ZnAl5S8 [I-4m2], neutral Zn-on-S antisite (next to 3 Al and 1 Zn), 28-atom cell, from the pure elements by SevenNet-0 (machine-learned potential) => defect formation enthalpy ΔH_f 3.61 eV
tetragonal Au6 Ca1 Si2 [P4/mmm, No. 123], Cu-on-Au substitution (CuAu) (14-fold site), 1 in 24 by r2SCAN+SOC => density of states N(E) averaged over approximately E_F ± 0.4 eV 0.288 states/eV per atom
rock-salt PbPo, (110)-oriented surface, 9.3 Å film by r2SCAN => average nearest-neighbor distance ⟨d_NN⟩ 3.132 Å, z_max − z_min of the slab's atomic positions 7.553 Å, smallest interatomic separation 3.125 Å
tetragonal ordered Ni3In0.5Ga0.5 [P4/mmm, No. 123] by PBEsol => V/N 11.7 Å^3/atom
CaBiBS4 [C2/m], sheet, 1 layer by HSE06+D3 => computed band gap 3.23 eV
FePdP [P4/nmm], (100) surface, 10.8 Å film by rev-vdW-DF2 (remark: doubtful) => work function φ 5.15 eV
trigonal S8 Se2 Sn3 Ti2 [P3m1, No. 156], neutral Sn antisite on the Ti site (SnTi) (site 2 of 2), 45-atom cell by HSE06+D3(BJ) => net spin magnetisation per cell 0.000 μ_B, highest spin magnetic moment among all atomic sites 0.000 μ_B
cubic Br6 Fr2 W1 [Fm-3m, No. 225], (111)-oriented surface, 12.3 Å film by PBEsol => density of states N(E) averaged over approximately E_F ± 0.2 eV 1.363 states/eV per atom
monoclinic B1 Ba2 Ge2 Ir2 [C2/m, No. 12] by PBEsol => min. optical phonon freq. at Γ (imag. as negative) 67.28 cm-1
Cu3Al [P3m1] by rev-vdW-DF2 (remark: doubtful: it includes the strain energy of another functional's geometry) => enthalpy of formation -0.03 eV per atom [measured: Cu3Al (phase not stated): formation enthalpy = -16.8 kcal/mol (298 K)]
As2 Cu2 Sr1, (100)-cut slab, about 11 Å thick (on the ordered crystal's own axes), with Ni for the outermost Cu by TASK => density of states N(E) averaged over approximately E_F ± 0.2 eV 0.446 states/eV per atom
orthorhombic ordered Si0.5Ge0.5 [Imm2, No. 44], neutral vacant Ge site (VGe) (next to 2 Ge and 2 Si), 32-atom cell, Ge-rich by r2SCAN => defect formation enthalpy ΔH_f 3.12 eV
rhombohedral Al2 Hf1 Sc4 [R-3m, No. 166] by MS0 => computed band gap 0.00 eV
rhombohedral Hf1 Re3 S4 Te4 [R3m, No. 160] by TM => density of states N(E) averaged over approximately E_F ± 0.4 eV 0.451 states/eV per atom
BaAg2SiS2Te2 [C2] by r2SCAN-L => direction-averaged hole mass m_h (harmonic mean) 0.507 mₑ
Ga8P7As [Fmm2], neutral P vacancy (site 2 of 3), 32-atom cell, from the pure elements by HSE06 (remark: doubtful: it includes the strain energy of another functional's geometry) => defect formation enthalpy ΔH_f 3.99 eV
M'-YTaO4 [P2/c], Fe substituting for Ta, 1 in 4 by PBEsol => computed maximum bandgap in the neighbourhood of the Fermi energy 0.999 eV, computed energy gap between occupied and unoccupied states 0.999 eV [measured: YTaO4 (P2/c): optical gap = 5.1 eV (at an unstated temperature, from absorption and luminescence, on a powder)]
Ga2STe2 [Imm2], neutral Ga-on-Te antisite, 35-atom cell by HSE06 => computed maximum bandgap in the neighbourhood of the Fermi energy 1.515 eV, computed energy gap between occupied and unoccupied states 0.000 eV
ilmenite-type CoMnO3, Fe-on-Mn substitution (FeMn), 1 in 8 by PBEsol => density of states N(E) averaged over approximately E_F ± 0.4 eV 0.577 states/eV per atom, DOS spin polarization near E_F 61.80 %, net spin magnetisation per cell 0.901 μ_B, highest spin magnetic moment among all atomic sites 2.498 μ_B
trigonal Al3 Co1 Si2 Y3 [P31m, No. 157], neutral Co antisite on the Si site (CoSi), 27-atom cell by PBEsol => density of states N(E) averaged over approximately E_F ± 0.4 eV 0.457 states/eV per atom
trigonal C1 N4 Nb1 Ta4 [P3m1, No. 156], neutral Ta antisite on the Nb site (TaNb), 40-atom cell by r2SCAN => density of states N(E) averaged over approximately E_F ± 0.4 eV 0.303 states/eV per atom
tetragonal Ag2 Mg1 Pt5 [I4/mmm, No. 139], (100)-oriented surface, 9.8 Å film by PBEsol => work function φ 5.03 eV
trigonal Ga3 Rh2 Ru1 [P-3m1, No. 164] by PBEsol => density of states N(E) averaged over approximately E_F ± 0.4 eV 0.249 states/eV per atom, arithmetic mean of the Voigt and Reuss shear moduli 97.80 GPa, E_VRH 255.5 GPa, single-crystal elastic constant C11 350.4 GPa, single-crystal elastic constant C12 154.9 GPa, single-crystal elastic constant C13 154.9 GPa
monoclinic Br4 In1 K2 Na1 [P2/m, No. 10], neutral vacant K site (VK) (site 2 of 2), 32-atom cell by PBEsol (remark: doubtful: the moment doesn't fit the electron count, so bands are partly filled on this k-mesh) => net spin magnetisation per cell 0.852 μ_B, highest spin magnetic moment among all atomic sites 0.075 μ_B